Computed values

Formula; Symmetry; System; Theory; Remark; Result; expt.
Ti₂Pd₂GeSi; #160; +2.4% biaxial strain in (0001), no Poisson relaxation; r2SCAN; -; "energy relative to the unstrained cell 20.67 meV/atom; mean in-plane stress, positive in tension 7.701 GPa"; -
Sn₃Pb₅O₁₂; #1; (001)-plane biaxial strain: +0.5%; PBEsol; -; lowest optical phonon at the zone centre (negative if imaginary) 41.86 cm⁻¹; -
HgTlInSnI₄; #8; -; OFR2; -; hole mass (harmonic mean over directions) 0.329 m_e; -
Ba₂Te₂SeS; #1; (001)-plane biaxial strain: +1.2%; r2SCAN; without LO-TO splitting; top optical phonon 292 cm-1; -
Y₂HfNbSi₂; #115; -; OFR2; -; computed band gap 0.0 eV; -
hexagonal chromium disilicide; -; +4.5% strain along the [112̄0] axis, no transverse cell relaxation; GW (G0W0@HSE06); -; computed smallest direct gap 0.878 eV; unstrained CrSi2 (P6222): smallest direct gap = 0.67 eV (optical absorption)
BaAs₃; #12; (001)-plane biaxial strain: -0.8%; PBEsol; -; "density of states within about 0.2 eV of the Fermi level 0.133 states/eV per atom; energy relative to the unstrained cell 0.849 meV/atom; mean in-plane stress, positive in tension -0.606 GPa"; -
Al₂AsP; #21; -; PBEsol; -; mean electron mass 0.31 m_e; -
Mg₄HgZnTe₆; #156; -; PBEsol; -; elastic Debye temperature 169.3 K; -
PdPt₅Ge₃; #38; -; PBEsol; -; energy of formation -0.4 eV/atom; -
wurtzite AlAs; P63mc; -1.2% uniaxial strain along [0001]; AM05; -; volume 23 Å³/atom; unstrained AlAs (F-43m): volume = 22.67 Å³/atom (diffraction)
In₃AlAs₂Sb₂; #42; -; PBEsol; without LO-TO splitting; top optical phonon 315 cm-1; -
carborundum; #136; -; WC; -; computed smallest direct gap 2.778 eV; SiC (cubic, F-43m): smallest direct gap = 6.0 eV (300 K)
Ag₂Ga₂TeSe₃; #5; -; PET-OMAD-S+D3(BJ) (machine-learned potential); -; volume 25 Å³/atom; -
CaNiCuSi₂; #119; -; PBEsol; -; volume 15 Å³/atom; -
Sc2TiN; Immm; on the lattice of Sc2ZrN; HSE06; without LO-TO splitting; top optical phonon 522 cm-1; -
C15 TaV2; Fd-3m; -; r2SCAN; -; "lattice constant a 7.101 Å; density 10.49 g/cm³; mean distance to the nearest neighbour 2.655 Å; shortest distance from Ta to its first shell of neighbours 2.944 Å; longest distance from Ta to its first shell of neighbours 3.075 Å"; a = 7.16 Å (MgCu2 type, neutron diffraction)
Mg₂CrSO₈; #38; -; PBEsol; -; bulk modulus 67 GPa; -
CsIrO₂; #166; -; PBEsol; -; bulk modulus 130 GPa; -
Y₂Ag₂Sn; #10; -; PBEsol; -; "density of states within about 0.4 eV of the Fermi level 0.690 states/eV per atom; highest zone-centre vibration of the computed cell 186.8 cm⁻¹"; -
Sn₂C; #225; -; r2SCAN; -; "density 6.587 g/cm³; mean distance to the nearest neighbour 2.733 Å; lattice constant a 6.312 Å; mean distance from the Sn site to its 4 nearest neighbours 2.733 Å"; -
ZrSi₄C₅; #156; -; PBEsol; -; energy of formation -0.1 eV/atom; -
NbTiMo₂Si₄; #6; -; r2SCAN+rVV10; -; density of states within about 0.2 eV of the Fermi level 0.502 states/eV per atom; -
NbAgCo₄; #216; -; PBEsol; -; volume 12 Å³/atom; -